Relaxed structures from a DFT study of Gd on Si's site in HfSiO4 (I41/amd)

They can include metastable forms and reference structures, such as a clean host or a free molecule. Learned potentials proposed many of the starting structures, and made any amorphous part.

A periodic cell (GdHf42O168Si41, charge -1), relaxed in r2SCAN:
252
Lattice="-13.1625 0 5.9708 -6.5812 -13.1625 0 3.2906 3.2906 14.927" pbc="T T T"
O -4.484 -8.163 0.293
Si -3.286 -4.937 0.734
O -6.416 -12.868 0.832
O -6.418 -10.168 0.825
O -9.791 -12.716 1.826
O -3.281 -6.149 1.816
O -3.28 -3.716 1.814
Gd -7.082 -11.515 2.231
Si -6.578 -4.928 2.224
Hf -3.279 -1.658 2.237
O -7.793 -8.356 2.647
O -5.362 -8.214 2.637
O -5.362 -1.636 2.634
O -1.211 -1.516 2.65
O -12.065 -11.518 3.303
O -7.795 -4.929 3.304
O -5.36 -4.924 3.302
O -5.406 -11.515 3.508
Hf -10.058 -11.519 3.736
Si -6.57 -8.243 3.723
Hf -9.867 -4.937 3.72
Hf -3.287 -4.941 3.718
Si -6.575 -1.637 3.721
O -8.156 -11.52 4.019
O -9.973 -9.433 4.138
O -9.842 -7.014 4.139
O -3.292 -7.002 4.136
O -9.847 -2.871 4.114
O -3.261 -2.861 4.137
O -3.393 -0.441 4.136
O -13.159 -9.459 4.803
O -13.158 -7.026 4.795
O -6.604 -7 4.775
O -6.576 -2.857 4.795
O -6.574 -0.42 4.804
O -6.556 -9.419 4.854
O 0.029 -0.45 4.855
Si -9.89 -8.232 5.224
Hf -13.162 -4.957 5.217
Hf -6.585 -4.938 5.203
Si -9.851 -1.656 5.194
Si -3.307 -1.642 5.222
Hf -13.19 -11.52 5.252
Hf -6.575 -11.516 5.371
O -17.614 -11.517 5.541
O -10.995 -11.515 5.642
O -11.087 -4.945 5.624
O -8.659 -4.93 5.623
O -4.51 -4.93 5.621
O -2.075 -4.933 5.621
O -15.219 -11.519 5.664
O -8.402 -11.514 6.336
O -8.674 -8.271 6.307
O -15.225 -8.242 6.28
O -11.101 -8.201 6.309
O -4.504 -8.198 6.304
O -11.063 -1.709 6.265
O -4.519 -1.673 6.305
O -8.641 -1.631 6.279
O -2.09 -1.599 6.304
Hf -13.136 -1.65 6.606
Si -16.477 -11.517 6.708
Hf -13.166 -8.234 6.717
Hf -6.583 -8.236 6.709
Si -9.873 -4.936 6.707
Si -3.292 -4.929 6.696
Hf -6.584 -1.648 6.714
Si -9.876 -11.512 6.846
O -13.15 -10.309 7.132
O -13.168 -6.169 7.121
O -6.598 -6.153 7.102
O -13.17 -3.741 7.114
O -6.598 -3.721 7.11
O -6.568 0.433 7.131
O -6.41 -10.254 7.218
O 0.174 0.387 7.219
O -16.513 -10.294 7.775
O -9.87 -6.151 7.787
O -3.286 -6.144 7.773
O -9.868 -3.72 7.787
O -3.29 -3.712 7.775
O -9.933 0.423 7.775
O -10.062 -10.282 7.898
O -3.484 0.42 7.895
Si -13.197 -11.519 8.227
Hf -16.473 -8.236 8.192
Hf -9.89 -8.23 8.222
Hf -3.304 -8.224 8.192
Si -13.164 -4.946 8.195
Si -6.593 -4.941 8.184
Hf -9.891 -1.635 8.193
Hf -3.306 -1.627 8.217
Si -0.002 1.648 8.228
O -14.393 -8.236 8.612
O -11.962 -8.206 8.629
O -7.808 -8.234 8.615
O -5.364 -8.176 8.629
O -11.942 -1.659 8.61
O -5.383 -1.667 8.622
O -7.812 -1.64 8.608
O -1.219 -1.631 8.609
O -14.428 -11.519 9.276
O -12.005 -11.515 9.338
O -14.379 -4.945 9.276
O -11.947 -4.947 9.276
O -7.803 -4.939 9.272
O -5.373 -4.938 9.251
O -1.243 1.647 9.282
O 1.201 1.649 9.332
Hf -16.581 -11.517 9.73
Hf -9.92 -11.51 9.74
Si -13.183 -8.223 9.698
Si -6.59 -8.22 9.69
Hf -9.875 -4.929 9.685
Hf -3.292 -4.919 9.655
Si -13.15 -1.626 9.695
Si -6.602 -1.647 9.694
Si -0.003 -1.648 9.688
O -16.465 -9.434 10.11
O -9.872 -9.431 10.147
O -9.874 -6.999 10.114
O -3.294 -6.995 10.086
O -9.869 -2.868 10.108
O -3.291 -2.843 10.087
O -9.881 -0.438 10.112
O -3.289 -0.421 10.142
O -13.185 -2.869 10.748
O -13.176 -9.433 10.783
O -6.592 -9.435 10.773
O -13.182 -7.004 10.773
O -6.603 -7.005 10.771
O -6.607 -2.865 10.768
O -6.595 -0.437 10.778
O -0.008 -0.435 10.772
Hf -13.193 -11.518 11.18
Si -16.46 -8.22 11.184
Si -9.871 -8.207 11.202
Si -3.309 -8.22 11.153
Hf -13.164 -4.928 11.176
Hf -6.586 -4.931 11.168
Si -9.873 -1.652 11.188
Si -3.291 -1.648 11.193
Hf -0.006 1.642 11.176
O -4.518 -4.86 11.53
O -2.071 -4.867 11.533
O -15.216 -11.52 11.626
O -11.09 -4.931 11.597
O -8.657 -4.939 11.595
O -4.519 1.649 11.619
O -2.079 1.652 11.612
O -17.632 -11.522 11.672
O -4.526 -8.218 12.225
O -15.242 -8.226 12.262
O -11.092 -8.206 12.275
O -8.656 -8.206 12.281
O -11.08 -1.676 12.278
O -4.512 -1.652 12.264
O -2.074 -1.651 12.271
O -8.656 -1.645 12.268
Si -3.295 -4.881 12.597
Hf -13.175 -8.226 12.672
Hf -6.573 -8.225 12.66
Si -9.872 -4.937 12.673
Hf -13.158 -1.632 12.681
Hf -6.586 -1.646 12.675
Hf 0 -1.644 12.67
Si -9.832 1.643 12.713
Si -3.294 1.65 12.686
O -13.154 -10.296 13.095
O -6.572 -10.294 13.089
O -13.155 -6.15 13.082
O -6.571 -6.156 13.084
O -13.162 -3.716 13.074
O -6.591 -3.724 13.084
O -6.575 0.422 13.094
O -0.01 0.43 13.089
O -3.305 -6.133 13.578
O -3.291 -3.691 13.712
O -16.426 -10.3 13.783
O -9.872 -10.293 13.761
O -9.874 -6.153 13.753
O -9.858 -3.729 13.76
O -9.842 0.422 13.788
O -3.287 0.434 13.764
Hf -3.223 -8.228 14.087
Hf -9.894 -8.223 14.165
Si -13.156 -4.93 14.154
Si -6.579 -4.94 14.164
Hf -9.874 -1.655 14.175
Hf -3.289 -1.637 14.175
Si -6.573 1.644 14.164
Si 0.003 1.649 14.166
O -14.391 -8.219 14.57
O -11.961 -8.224 14.577
O -7.81 -8.226 14.599
O -5.338 -8.228 14.605
O -11.936 -1.695 14.601
O -7.794 -1.666 14.584
O -5.363 -1.648 14.579
O -1.213 -1.638 14.585
O -14.376 -4.929 15.222
O -11.944 -4.928 15.239
O -5.365 -4.921 15.239
O -7.787 1.642 15.239
O -5.357 1.64 15.246
O 1.218 1.628 15.241
O -7.792 -4.967 15.252
O -1.21 1.673 15.254
Si -6.585 -8.229 15.641
Hf -3.267 -4.934 15.555
Si -13.181 -8.225 15.652
Hf -9.871 -4.939 15.658
Si -6.576 -1.656 15.659
Hf -9.878 1.629 15.656
Hf -3.288 1.647 15.665
O -16.469 -9.447 16.067
O -9.916 -9.441 16.071
O -9.917 -7.013 16.067
O -9.859 -2.884 16.078
O -3.298 -2.842 16.067
O -9.871 -0.459 16.067
O -3.287 -0.413 16.081
O -13.176 -9.448 16.722
O -13.176 -7.003 16.721
O -13.173 -2.862 16.737
O -6.569 -2.873 16.742
O -6.575 -0.44 16.735
O -6.5 -7.033 16.753
Si -9.971 -8.227 17.143
Hf -13.162 -4.93 17.138
Hf -6.577 1.639 17.136
Hf -6.571 -4.929 17.164
Si -9.867 -1.666 17.154
O -11.096 1.564 17.532
O -8.649 1.573 17.513
O -8.654 -4.952 17.559
O -11.084 -4.949 17.563
O -4.499 1.655 17.566
O -15.234 -8.224 18.174
O -11.158 -8.226 18.238
O -11.086 -1.664 18.229
O -8.648 -1.669 18.23
Hf -13.186 -8.227 18.636
Si -9.868 -4.953 18.645
Si -9.868 1.583 18.583
O -13.165 -6.141 19.038
O -13.138 -3.712 19.041
O -6.583 2.849 19.038
O -9.876 2.838 19.56
O -9.859 0.389 19.691
Si -13.143 -4.926 20.121
O -11.946 -1.65 20.547

A periodic cell (GdHf42O168Si41, charge +1), relaxed in r2SCAN:
252
Lattice="-13.1625 0 5.9708 -6.5812 -13.1625 0 3.2906 3.2906 14.927" pbc="T T T"
O -4.496 -8.215 0.337
Si -3.28 -4.924 0.739
O -6.696 -12.831 0.919
O -6.591 -10.238 0.958
O -9.821 -12.731 1.823
O -3.284 -6.144 1.82
O -3.286 -3.718 1.828
Si -6.572 -4.946 2.232
Hf -3.274 -1.638 2.235
Gd -5.957 -11.609 2.37
O -7.791 -8.23 2.64
O -1.212 -1.652 2.648
O -5.346 -8.366 2.695
O -5.352 -1.642 2.653
O -11.936 -11.517 3.309
O -7.789 -4.941 3.315
O -5.357 -4.939 3.315
O -7.743 -11.516 3.534
Hf -9.81 -11.513 3.727
Si -6.596 -8.255 3.738
Hf -9.864 -4.941 3.724
Hf -3.287 -4.919 3.729
Si -6.571 -1.648 3.728
O -9.859 -7.012 4.14
O -3.292 -7.014 4.128
O -9.855 -2.861 4.14
O -3.282 -2.856 4.144
O -9.865 -9.446 4.153
O -3.28 -0.421 4.152
O -13.169 -9.443 4.803
O -13.162 -7.015 4.806
O -6.567 -7.017 4.797
O -6.576 -2.862 4.808
O -6.586 -0.432 4.806
O -0.017 -0.405 4.838
O -6.643 -9.444 4.862
Hf -13.156 -11.516 5.183
Si -9.865 -8.224 5.224
Hf -13.152 -4.946 5.218
Hf -6.577 -4.939 5.209
Si -9.864 -1.642 5.216
Si -3.281 -1.641 5.226
Hf -6.85 -11.516 5.413
O -17.681 -11.535 5.634
O -11.081 -4.944 5.628
O -8.649 -4.936 5.636
O -4.502 -4.93 5.627
O -2.068 -4.932 5.628
O -15.214 -11.516 5.66
O -11.147 -11.518 5.651
O -8.787 -11.509 5.731
O -15.238 -8.261 6.308
O -4.492 -8.273 6.266
O -11.082 -8.219 6.303
O -8.656 -8.217 6.317
O -11.075 -1.653 6.302
O -8.655 -1.611 6.311
O -4.498 -1.646 6.304
O -2.066 -1.648 6.309
Hf -13.179 -1.646 6.63
Si -16.452 -11.515 6.668
Hf -13.148 -8.22 6.705
Hf -6.577 -8.207 6.714
Si -9.869 -4.942 6.709
Si -3.287 -4.932 6.705
Hf -6.564 -1.651 6.705
Si -9.998 -11.515 6.784
O -13.09 -10.291 7.122
O -13.16 -6.158 7.127
O -6.576 -6.147 7.115
O -13.136 -3.722 7.129
O -6.585 -3.714 7.122
O -6.51 0.422 7.122
O -6.625 -10.3 7.192
O -0.122 0.408 7.214
O -16.553 -10.341 7.824
O -9.911 -10.291 7.835
O -3.293 -6.155 7.775
O -9.871 -6.145 7.801
O -9.877 -3.718 7.788
O -3.288 -3.722 7.79
O -3.328 0.423 7.835
O -9.977 0.474 7.824
Si -12.974 -11.516 8.162
Hf -16.448 -8.179 8.203
Hf -9.864 -8.216 8.217
Hf -3.28 -8.211 8.196
Si -13.156 -4.936 8.202
Si -6.582 -4.931 8.198
Hf -9.866 -1.683 8.2
Hf -3.283 -1.652 8.219
Si -0.004 1.64 8.265
O -14.366 -8.242 8.605
O -11.934 -8.22 8.624
O -7.789 -8.215 8.622
O -5.355 -8.225 8.603
O -1.211 -1.679 8.629
O -7.796 -1.615 8.613
O -5.36 -1.648 8.62
O -11.94 -1.466 8.642
O -14.178 -11.517 9.254
O -11.837 -11.514 9.308
O -14.372 -4.939 9.284
O -11.942 -4.937 9.287
O -7.8 -4.926 9.277
O -5.365 -4.935 9.27
O 1.248 1.629 9.278
O -1.198 1.661 9.348
Hf -16.069 -11.505 9.608
Si -13.154 -8.231 9.695
Si -6.567 -8.226 9.695
Hf -9.87 -4.938 9.703
Hf -3.287 -4.929 9.681
Si 0.011 -1.652 9.7
Si -13.173 -1.616 9.706
Si -6.577 -1.633 9.696
Hf -3.228 1.649 9.747
O -16.298 -9.451 10.1
O -9.844 -9.438 10.134
O -9.863 -7.004 10.119
O -3.283 -7.01 10.09
O -3.288 -2.854 10.103
O -9.887 -2.831 10.094
O -9.777 -0.385 10.115
O -3.262 -0.425 10.132
O -18.027 -11.398 10.432
O -13.144 -9.456 10.772
O -6.563 -9.447 10.771
O -13.163 -7.016 10.775
O -6.576 -7.006 10.767
O -13.137 -2.849 10.765
O -6.588 -2.848 10.773
O -6.565 -0.407 10.771
O 0.01 -0.431 10.774
Si -16.416 -8.232 11.179
Si -9.859 -8.218 11.202
Si -3.285 -8.23 11.168
Hf -13.157 -4.935 11.18
Hf -6.578 -4.933 11.177
Si -9.852 -1.619 11.185
Si -3.276 -1.649 11.198
Hf -6.46 1.649 11.226
Hf 0.029 1.642 11.215
O -15.248 -11.498 11.567
O -11.084 -4.934 11.598
O -8.658 -4.925 11.592
O -4.507 -4.896 11.561
O -2.065 -4.902 11.565
O -4.459 1.646 11.635
O -2.04 1.645 11.639
O -11.24 1.342 11.83
O -4.515 -8.228 12.229
O -15.219 -8.207 12.276
O -11.081 -8.225 12.272
O -8.648 -8.218 12.285
O -2.06 -1.657 12.275
O -11.075 -1.62 12.26
O -8.643 -1.646 12.27
O -4.5 -1.64 12.269
Si -3.288 -4.905 12.635
Hf -13.146 -8.213 12.684
Hf -6.578 -8.221 12.677
Si -9.869 -4.94 12.678
Hf -13.155 -1.663 12.694
Hf -6.566 -1.656 12.684
Hf 0.012 -1.654 12.683
Si -9.787 1.628 12.719
Si -3.245 1.644 12.721
O -13.138 -10.305 13.088
O -6.564 -10.307 13.092
O -13.15 -6.151 13.087
O -6.589 -6.144 13.074
O -13.151 -3.723 13.084
O -6.586 -3.717 13.085
O -6.565 0.437 13.087
O 0.006 0.422 13.092
O -16.445 -10.296 13.726
O -3.296 -6.14 13.66
O -3.286 -3.706 13.736
O -9.855 -10.297 13.781
O -9.87 -6.154 13.758
O -9.871 -3.723 13.756
O -9.828 0.416 13.764
O -3.269 0.424 13.783
Hf -3.345 -8.225 14.142
Hf -9.859 -8.225 14.188
Si -13.154 -4.937 14.169
Si -6.592 -4.936 14.163
Hf -9.858 -1.676 14.179
Hf -3.276 -1.653 14.187
Si -6.558 1.647 14.178
Si -0.003 1.638 14.172
O -5.399 -8.205 14.533
O -14.37 -8.232 14.581
O -11.94 -8.227 14.584
O -7.802 -8.227 14.612
O -11.939 -1.647 14.581
O -7.786 -1.649 14.585
O -5.355 -1.647 14.586
O -1.202 -1.641 14.587
O -14.373 -4.939 15.239
O -7.803 -4.945 15.249
O -5.376 -4.922 15.237
O -7.787 1.65 15.234
O 1.21 1.604 15.243
O -11.94 -4.936 15.25
O -5.35 1.642 15.258
O -1.213 1.654 15.256
Hf -3.307 -4.971 15.601
Si -13.156 -8.23 15.661
Si -6.561 -8.224 15.669
Hf -9.867 -4.948 15.669
Si -6.57 -1.651 15.667
Hf -9.85 1.631 15.68
Hf -3.275 1.644 15.686
O -16.442 -9.452 16.059
O -9.876 -9.445 16.089
O -9.876 -7.014 16.082
O -9.864 -2.875 16.075
O -3.267 -2.87 16.084
O -9.861 -0.448 16.068
O -3.283 -0.431 16.089
O -13.155 -9.448 16.739
O -13.158 -7.014 16.741
O -6.574 -2.865 16.747
O -6.569 -0.431 16.744
O -6.542 -7.013 16.756
O -13.142 -2.867 16.75
Si -9.866 -8.228 17.164
Hf -13.157 -4.936 17.151
Hf -6.568 -4.939 17.158
Si -9.863 -1.659 17.157
Hf -6.558 1.637 17.157
O -11.066 1.596 17.537
O -8.631 1.595 17.532
O -11.084 -4.94 17.569
O -8.648 -4.942 17.574
O -4.495 1.641 17.575
O -15.227 -8.229 18.209
O -11.093 -8.226 18.238
O -11.079 -1.657 18.236
O -8.645 -1.658 18.234
Hf -13.177 -8.23 18.619
Si -9.868 -4.939 18.648
Si -9.847 1.604 18.608
O -13.17 -6.165 19.068
O -13.15 -3.729 19.066
O -6.577 2.865 19.062
O -9.852 2.841 19.621
O -9.856 0.404 19.704
Si -13.161 -4.945 20.145
O -11.933 -1.646 20.562

A periodic cell (GdHf42O168Si41, charge +3), relaxed in r2SCAN with forces of up to 0.12 eV/Å left:
252
Lattice="-13.1625 0 5.9708 -6.5812 -13.1625 0 3.2906 3.2906 14.927" pbc="T T T"
O -4.57 -8.33 0.362
Si -3.291 -4.921 0.73
O -7.219 -10.429 0.929
O -9.928 -12.732 1.815
O -3.301 -6.147 1.807
O -3.277 -3.716 1.819
O -7.399 -11.754 1.885
Gd -5.483 -10.426 2.234
Si -6.579 -4.85 2.243
Hf -3.306 -1.643 2.226
O -7.807 -8.17 2.596
O -5.406 -8.176 2.608
O -5.366 -1.628 2.65
O -1.184 -1.586 2.599
O -7.802 -11.46 3.16
O -11.976 -11.509 3.319
O -7.792 -4.916 3.313
O -5.358 -4.924 3.306
Hf -9.954 -11.521 3.688
Si -6.636 -8.16 3.724
Hf -9.872 -4.938 3.729
Hf -3.288 -4.918 3.738
Si -6.583 -1.633 3.728
O -9.869 -9.449 4.089
O -9.871 -7.021 4.128
O -3.285 -7.034 4.123
O -9.874 -2.852 4.143
O -3.271 -2.853 4.122
O -3.275 -0.427 4.122
O -6.497 -9.536 4.582
O -13.191 -9.474 4.804
O -13.17 -7.052 4.807
O -6.6 -7.013 4.833
O -6.574 -2.854 4.802
O -0.063 -0.462 4.848
O -6.587 -0.418 4.81
Hf -13.166 -11.537 5.238
Si -9.856 -8.248 5.193
Hf -13.161 -4.999 5.195
Hf -6.584 -4.912 5.229
Si -9.879 -1.643 5.23
Si -3.279 -1.641 5.212
Hf -6.432 -11.596 5.269
O -8.604 -11.516 5.506
O -15.364 -11.545 5.58
O -11.068 -11.519 5.612
O -11.095 -4.953 5.632
O -8.656 -4.942 5.623
O -4.505 -4.939 5.618
O -2.079 -4.936 5.616
O -17.984 -11.541 6.12
O -8.619 -8.268 6.249
O -11.072 -8.265 6.274
O -15.272 -8.249 6.311
O -4.523 -8.247 6.29
O -11.095 -1.658 6.32
O -8.655 -1.661 6.301
O -2.068 -1.671 6.296
O -4.504 -1.64 6.28
Si -9.794 -11.526 6.644
Hf -13.138 -8.265 6.687
Hf -6.57 -8.215 6.748
Si -9.871 -4.961 6.704
Si -3.29 -4.938 6.703
Hf -13.152 -1.85 6.743
Hf -6.572 -1.656 6.714
Si -16.456 -11.617 6.754
O -13.188 -10.329 7.114
O -6.535 -10.301 7.099
O -13.168 -6.211 7.114
O -6.577 -6.157 7.129
O -13.163 -3.799 7.13
O -6.576 -3.729 7.114
O -6.598 0.425 7.115
O 0.055 0.424 7.14
O -9.796 -10.315 7.736
O -3.214 0.424 7.732
O -16.436 -10.344 7.819
O -9.858 -6.188 7.767
O -3.291 -6.158 7.774
O -9.881 -3.748 7.788
O -3.294 -3.723 7.784
O -9.754 0.369 7.848
Si -13.124 -11.535 8.21
Si -6.523 -11.506 8.208
Hf -9.853 -8.255 8.181
Hf -3.275 -8.224 8.199
Hf -16.339 -8.142 8.212
Si -13.164 -5.024 8.216
Si -6.581 -4.938 8.205
Hf -9.833 -1.695 8.225
Hf -3.275 -1.643 8.186
O -11.93 -8.266 8.593
O -14.349 -8.249 8.618
O -7.777 -8.235 8.597
O -5.349 -8.227 8.624
O -7.772 -1.681 8.614
O -1.201 -1.657 8.615
O -11.951 -1.604 8.597
O -5.349 -1.634 8.605
O -11.884 -11.53 9.25
O -14.31 -11.527 9.322
O -14.389 -4.981 9.272
O -11.944 -4.987 9.272
O -7.8 -4.939 9.279
O -5.366 -4.939 9.28
O -1.166 1.65 9.271
O 1.266 1.661 9.301
O -18.329 -11.874 9.589
Si -13.121 -8.252 9.698
Si -6.573 -8.229 9.696
Hf -9.87 -4.977 9.689
Hf -3.3 -4.919 9.677
Si -6.556 -1.652 9.697
Si 0.011 -1.653 9.703
Si -13.158 -1.633 9.699
Hf -3.235 1.635 9.651
Hf -16.3 -11.663 9.897
O -16.53 -9.476 10.079
O -9.861 -9.461 10.076
O -9.877 -7.037 10.084
O -3.25 -6.991 10.099
O -9.888 -2.916 10.114
O -3.286 -2.857 10.107
O -3.27 -0.424 10.079
O -9.761 -0.519 10.163
O -13.156 -2.883 10.735
O -13.14 -9.466 10.772
O -6.58 -9.445 10.773
O -13.155 -7.029 10.763
O -6.594 -7.013 10.77
O -6.562 -2.867 10.774
O -6.567 -0.435 10.78
O 0.025 -0.438 10.783
Si -16.476 -8.262 11.176
Si -9.89 -8.249 11.162
Si -3.256 -8.201 11.167
Hf -13.16 -4.951 11.185
Hf -6.595 -4.937 11.179
Si -9.851 -1.734 11.228
Si -3.283 -1.629 11.171
Hf -6.494 1.63 11.208
Hf 0.023 1.634 11.194
O -11.096 -4.956 11.592
O -8.664 -4.957 11.598
O -4.521 -4.931 11.598
O -2.084 -4.931 11.607
O -2.044 1.646 11.578
O -4.464 1.652 11.585
O -15.153 -11.547 11.684
O 2.092 1.699 11.671
O -17.571 -11.521 11.767
O -15.249 -8.27 12.241
O -11.102 -8.243 12.245
O -8.68 -8.237 12.245
O -4.505 -8.194 12.22
O -11.084 -1.665 12.28
O -8.643 -1.712 12.306
O -4.495 -1.612 12.259
O -2.071 -1.62 12.261
Hf -6.645 -8.254 12.648
Hf -13.168 -8.24 12.666
Si -9.884 -4.946 12.674
Si -3.308 -4.902 12.662
Hf -13.16 -1.673 12.697
Hf -6.575 -1.65 12.686
Hf 0 -1.662 12.685
Si -3.251 1.676 12.661
Si -9.765 1.634 12.801
O -13.137 -10.31 13.109
O -6.613 -10.332 13.07
O -13.178 -6.165 13.085
O -6.587 -6.173 13.102
O -13.167 -3.736 13.079
O -6.607 -3.726 13.074
O -6.544 0.421 13.114
O 0.02 0.403 13.105
O -9.852 -10.282 13.749
O -3.309 -3.663 13.736
O -3.264 0.468 13.748
O -16.359 -10.299 13.841
O -9.891 -6.159 13.754
O -3.322 -6.094 13.789
O -9.887 -3.735 13.762
O -9.783 0.407 13.845
Hf -3.422 -8.18 14.02
Si -6.635 -4.936 14.149
Hf -3.289 -1.549 14.137
Hf -9.892 -8.217 14.151
Si -13.177 -4.948 14.165
Hf -9.859 -1.663 14.204
Si -6.558 1.639 14.193
Si 0.011 1.632 14.169
O -5.451 -8.401 14.478
O -14.377 -8.224 14.569
O -11.948 -8.229 14.571
O -7.842 -8.224 14.564
O -11.934 -1.663 14.599
O -7.785 -1.653 14.603
O -5.349 -1.646 14.592
O -1.223 -1.638 14.588
O -7.83 -4.939 15.249
O -5.411 -4.865 15.225
O -14.388 -4.935 15.252
O -11.966 -4.941 15.252
O -7.764 1.635 15.298
O -5.342 1.648 15.269
O -1.2 1.644 15.257
O 1.235 1.64 15.254
Si -6.617 -8.254 15.625
Si -13.162 -8.229 15.639
Hf -3.411 -4.682 15.583
Hf -9.905 -4.939 15.652
Si -6.569 -1.645 15.673
Hf -9.837 1.645 15.736
Hf -3.282 1.688 15.66
O -16.41 -9.431 16.102
O -9.877 -9.43 16.076
O -9.892 -6.999 16.077
O -9.872 -2.872 16.087
O -3.292 -2.766 16.061
O -9.868 -0.426 16.135
O -3.285 -0.367 16.079
O -13.156 -9.437 16.739
O -13.163 -7.018 16.732
O -6.601 -7.016 16.689
O -13.167 -2.868 16.763
O -6.578 -2.862 16.755
O -6.571 -0.433 16.761
Si -9.881 -8.214 17.142
Hf -6.638 -4.933 17.141
Hf -13.185 -4.93 17.153
Si -9.872 -1.664 17.175
Hf -6.573 1.631 17.173
O -11.125 -4.956 17.582
O -8.683 -4.955 17.571
O -8.647 1.697 17.644
O -4.516 1.674 17.59
O -11.088 -8.229 18.233
O -15.24 -8.202 18.292
O -11.084 -1.687 18.26
O -8.656 -1.675 18.256
Hf -13.109 -8.238 18.559
Si -9.902 -4.968 18.645
Si -9.863 1.682 18.729
O -13.224 -6.212 19.089
O -13.213 -3.758 19.097
O -6.627 2.895 19.103
O -9.861 0.415 19.759
O -9.874 2.874 19.894
Si -13.215 -4.989 20.161
O -11.94 -1.662 20.563
